Computed values

## cubic zinc sulfide, (110)-oriented surface, 5.7 Å thin film
PBEsol results
electron affinity: 3.70 eV
lab value: electron affinity = 3.8 eV ((110) face, photoemission ionisation energy minus band gap)

## Cs2AgAlCl6 (Fm-3m), neutral point defect V_Ag, supercell size: 40 atoms, reference: pure elements
PBE+D3(BJ) results
remark: doubtful: it includes the strain energy of another functional's geometry
formation energy: 0.85 eV

## CdZn2S3 (I-4m2), (100) surface, 3.9 Å film
PBE results
E_vac − E_VBM: 5.99 eV

## Cu2S (copper(I) sulfide) (I41/amd), ε_biaxial = +0.75%, strain plane (001)
PBE results
near-Fermi-level density of states (DOS, window half-width ≈ 0.4 eV): 0.096 states/eV per atom

## HfTiTa2Si8 (Pm), neutral point defect V_Ta (site 1 of 2), supercell size: 24 atoms, reference: pure elements
PET-OMat-S (machine-learned potential) results
formation energy: 1.93 eV

## GeTiO3 (R-3), two-dimensional crystal, 1L nanosheet
HSE06 results
theoretical E_g (direct): 3.207 eV

## CsRbTeBr6 (F-43m)
PET-OMAD-S (machine-learned potential) results
average volume per atom: 34.9 Å³ per atom

## MgSnI6, two-dimensional crystal
HSE06 results
E_vac − E_VBM: 7.12 eV

## HgTe (mercury telluride) (F-43m), (110)-oriented surface, 14.0 Å thin film
r2SCAN results
theoretical E_g (direct): 0.586 eV
lab value: bulk HgTe (F-43m): band gap = 0.0 eV (300 K)

## Sb2O5 (antimony pentoxide) (C2/c), point defect As_Sb, 1 of 8 replaced
r2SCAN results
lattice parameter a: 12.62 angstrom
b: 4.796 angstrom
cell length c: 5.389 angstrom
average of the 6 shortest interatomic distances from the doping site: 1.912 angstrom
per-atom volume change ΔV/V_0: -1.860 %

## SnSiGeC (R3m)
PBE results
remark: doubtful: the cell and its end members may not have kept one structure
excess enthalpy over a mechanical mixture of R3m SnSiGe2 and R3m SnSiC2: 121.9 meV per atom

## Ga2AlSbAs2 (Imm2), (010)-oriented surface, 8.3 Å thin film
PBEsol results
E_vac − E_VBM: 4.82 eV

## Li2GeSeS2 (Cc)
PBEsol results
remark: doubtful: it includes the strain energy of another functional's geometry
enthalpy of formation: -0.85 eV/atom

## LuCuS2 (P3m1), (11-20)-oriented surface, 3.8 Å thin film
PBE results
electron affinity: 2.86 eV

## tetragonal tungsten disilicide (I4/mmm), (101)-oriented surface, 6.0 Å thin film
PBE results
surface energy σ: 2.20 J/m2

## Ba3SrMo4O16 (P1), point defect F_O (site 16 of 16), 1 of 32 replaced
r2SCAN results
substitution energy E_sub: 0.25 eV

## CoNi3Si8 (Pm-3m), neutral point defect V_Si, cell size N_atoms = 24
PBEsol results
near-Fermi-level density of states (DOS, window half-width ≈ 0.4 eV): 0.264 states/eV per atom

## Ag4Al3GaSe4Te4 (C2)
LDA results
remark: doubtful: it includes the strain energy of another functional's geometry
excess enthalpy over a mechanical mixture of I212121 AgAlSeTe and I212121 AgGaSeTe: 0.466 meV per atom

## AuCuSn2 (Pnnm), (010)-oriented surface, 3.6 Å thin film
WC results
work function: 4.24 eV

## AgCu3O2 (R-3m)
LDA results
remark: doubtful: it includes the strain energy of another functional's geometry
enthalpy of formation: -0.38 eV/atom

## In3GaAl2N6 (P3m1)
LDA results
theoretical max. energy gap near E_F: 0.620 eV
theoretical E_gap (HOMO-LUMO): 0.620 eV

## CdHgZn3S5 (Cm)
PBEsol results
lattice parameter a: 6.776 angstrom
b: 3.912 angstrom
cell length c: 16.36 angstrom

## 1T-TaS2 (P-3m1), sheet, 2 layers
r2SCAN+D3(BJ) results
near-Fermi-level density of states (DOS, window half-width ≈ 0.2 eV): 0.518 states/eV per atom

## ordered Mg0.4Zn0.6Te (Cm), point defect In_Zn (site 3 of 3), 1 of 9 replaced
PBE results
remark: doubtful: it includes the strain energy of another functional's geometry
substitution energy E_sub: 0.87 eV

## FeMoSi2 (P21)
MACE-MPA-0 (machine-learned potential) results
enthalpy of formation: -0.36 eV/atom

## Y4P2S3 (P-6m2), point defect F_S, 1 of 9 replaced
SevenNet-0 (machine-learned potential) results
substitution energy E_sub: -3.32 eV

## A15 Nb3Pb
r2SCAN results
theoretical E_gap: 0.00 eV
lab value: band gap = 0 eV (A15, a metal, no gap)

## ordered Hf0.5Zr0.5H2 (C2/m), (010)-oriented surface, 5.3 Å thin film
LDA results
work function: 3.08 eV

## B2 LaHg, (110)-oriented surface, 8.3 Å thin film
LDA results
remark: doubtful: it includes the strain energy of another functional's geometry
surface energy σ: 0.86 J/m2

## PtCu, (11-20)-oriented film, roughly 10 Å in thickness, a {110} face of the cubic parent, outermost copper substituted with nickel
PBE results
theoretical E_gap: 0.00 eV

## CoNiSi2 (Pmn21), (010)-oriented surface, 5.2 Å thin film
r2SCAN results
remark: doubtful: it includes the strain energy of another functional's geometry
surface energy σ: 2.76 J/m2

## Ge2N2O (Cmc21), (010)-oriented surface, 8.8 Å thin film
PBE results
E_vac − E_VBM: 6.58 eV